crystal  symmetry  system  observed  theory  remark  result
ordered Mg2Hf0.5Ti0.5O4  C2/m  H_i⁰, 28-atom simulation cell  -  r2SCAN  -  theoretical gap between filled and empty levels 0.000 eV
Mo2WSi6(001) surface  C222  19.7 Å slab  -  PBE  -  work function 4.13 eV
MoSeS  P-3m1  -  MoSeS (P3m1): optical gap 1.68 eV (film, 1 layer, photoluminescence)  r2SCAN+rVV10  -  theoretical widest gap near the Fermi level 0.653 eV; theoretical gap between filled and empty levels 0.653 eV
wurtzite AlP(10-10) surface  P6_3mc  6.7 Å slab  -  AM05  -  ionization energy 5.60 eV
ordered Si0.5Ge0.5  R3m  Al_Si (next to 1 Ge and 3 Si), +0.5% equibiaxial strain in (0001) ∥ cubic {111}, replacing 1 in every 16  -  SevenNet-0 (machine-learned potential)  -  substitution energy 0.25 eV
NbS2  P6_3/mmc  two-dimensional crystal, 2-layer-thick film  -  PBE+D3(BJ)  -  cleavage energy 0.61 J/m2
GeSi4C(11-20) surface  P3m1  5.4 Å slab  -  PBEsol  -  work function 4.84 eV
NiFeB2(010) surface  P2_1/m  4.5 Å slab  -  PBEsol  doubtful  surface energy 3.33 J/m2